First-principles data

Formula, Space group, Case, Functional, Remark, Result, lab value
V2Cr3, I4/mmm, under biaxial strain of -0.5% in the (110) plane, r²SCAN+rVV10, -, atomic volume 11.8 Å³ per atom, -
ZnCdSn2P2As2, C2, "uniaxial [001] strain of +3%, laterally clamped", DFT (PBEsol), -, strain energy E_s 5.921 meV/atom; longitudinal stress in uniaxial tension (+) or compression (−) 2.491 GPa, -
Sr2Mn2SnGe, Imma, -, DFT (PBEsol), not the ground state, enthalpy of formation -0.22 eV atom⁻¹, -
CaHOF, R3m, -, DFT (r2SCAN), -, lowest optical-branch frequency at the BZ center (negative for an imaginary mode) 244.4 cm^-1; average ε_∞ 2.174; directionally averaged long-wavelength refractive index 1.474; extraordinary minus ordinary refractive index -0.055, -
Mg3ZnN, Pm-3m, -, HSE03, -, density of states within about 0.2 eV of the Fermi energy 0.279 states/eV per atom, -
Zr4S2TeSe5, P1, -, rVV10, doubtful: it relaxed to a cell whose proportions differ from the given one's by over 8%, enthalpy of formation -1.35 eV atom⁻¹, -
MgCd2Zn3Se6, P3m1, -, PET-MAD-S 1.6 (machine-learned potential), -, atomic volume 25.3 Å³ per atom, -
Na3AuSe2, R-3c, -, DFT (PBEsol), -, static dielectric constant κ 8.6, -
LuCo2BGe, I4mm, -, r²SCAN-L, doubtful: it includes the strain energy of another functional's geometry, enthalpy of formation -0.50 eV atom⁻¹, -
CdHgBe5S7, R3m, -, DFT (r2SCAN), without LO-TO splitting, maximum zone-center phonon frequency (no LO-TO splitting) 664 cm^-1, -
r-BN, R3m, +1.5% biaxial strain in the (0001) plane, DD-RSH-CAM, -, calculated minimum direct band gap 7.152 eV, "BN (hexagonal (h-BN), P63/mmc): smallest direct gap 6.4 eV (film, 300 K, photocurrent spectroscopy)"
Nb3Co2Al3, P-62m, lattice fixed to that of Nb3Co2In3, DFT (PBEsol), -, density of states within about 0.2 eV of the Fermi energy 0.651 states/eV per atom; DOS spin polarization near E_F -6.84 %; maximum local spin moment 0.761 Bohr magnetons, -